With r2SCAN meta-GGA, we obtain for UW₄C₄ (P4/m) (remark: the magnetic order is undecided) a net magnetic moment μ of 0.01 Bohr magnetons per atom.

Calculations on PbBrCl (Pnma) with the Bethe-Salpeter equation (on r2SCAN's bands) yield a S_1 exciton binding energy (BSE) of 0.427 eV, an energy of the first bright exciton relative to the lowest singlet exciton of 0.000 meV, a total oscillator strength of the first bright excitonic transition of 1.80 per nm³ and a singlet–triplet exchange splitting of the lowest exciton of 130.5 meV.

Calculations on NaZr₂H₃O₃ (R3m) with r2SCAN+rVV10 (remark: without LO-TO splitting) yield a highest Γ-point phonon frequency of 1460 1/cm.

Calculations on SrCu₂Si₂P₂ (Immm) with r2SCAN meta-GGA yield an ω_max(Γ) without LO-TO splitting of 478 1/cm, a lowest optical phonon frequency of 46 1/cm and a vibrational frequency of strontium moving in phase with its own copies of 92 1/cm.

With HSE06 hybrid DFT, we obtain for Cs2O (P-3m1) a calculated smallest direct gap of 2.78 eV. In the lab, Cs2O (R-3m) shows a smallest direct gap of 2.2 eV (powder, 4.2 K, optical absorption).

Calculations on Zn₃SiO₅ (R3m) with r2SCAN meta-GGA yield a net magnetic moment μ of 0.00 Bohr magnetons per atom.

Calculations on NbMo2Ga (P42/mmc) with r2SCAN+rVV10 yield a calculated bandgap energy of 0.00 eV.

Calculations on Sc2C (P-3m1) with r2SCAN meta-GGA (remark: the magnetic order is undecided) yield an absolute value of the spin polarization at E_F of 42 %.

With isotropic Eliashberg theory in PBEsol, we obtain for La₂PI₂ (P3̄m1) a superconducting T_c within the isotropic approximation to Eliashberg theory of 0.0 K.

Calculations on Pb₄AlSb₃O₁₃ (R3m) with r2SCAN meta-GGA yield a mean atomic volume of 13.5 Å^3/atom.

With r2SCAN meta-GGA, we obtain for NaPd2H2 (I4/mmm) a ΔH_f of -0.16 eV atom⁻¹.

Calculations on AgSbF₆ (R3̄) with HSE06 hybrid DFT yield a calculated smallest direct gap of 3.81 eV.